According to r2SCAN+rVV10, LuLa₃Se₆ [Pnnm, #58] has a calculated band gap of 0.68 eV. When LuLa3Se6 (Pnnm) is measured, the band gap is 1.26 eV (powder, diffuse reflectance).
According to revTPSS, tetragonal scheelite BiVO4 [I41/a] has a calculated band gap of 2.17 eV.
According to AM05, Cd₁₂Ge₁₇B₈O₅₈ [P4̄, #81] has a calculated band gap of 2.15 eV. Experiment gives Cd12Ge17B8O58 (phase not stated) a band gap of 4.27 eV (powder).
At the revPBE level, Cr₂SiO₄ [Fddd, #70] shows a calculated band gap of 1.68 eV.
At the revPBE+D3 level, cubic GeTe [Fm3̄m, #225] shows a calculated band gap of 0.11 eV. As measured, GeTe (R3m) has an optical gap of 0.8 eV (crystalline, approximate absorption edge, probably Burstein-shifted above the true gap).
At the HSE06 level, lawsonite (CaAl₂Si₂O₇(OH)₂·H₂O) [Cmcm, #63] shows a calculated band gap of 7.19 eV.
At the RPBE level, trirutile CoSb₂O₆ shows a calculated band gap of 0.00 eV. Experimentally, it has an optical gap of 1.82 eV (powder, UV-visible spectroscopy).
At the PBE level, CrBaO₄ [Pnma, #62] shows a calculated band gap of 2.87 eV. Experimentally, it has a band gap of 2.63 eV.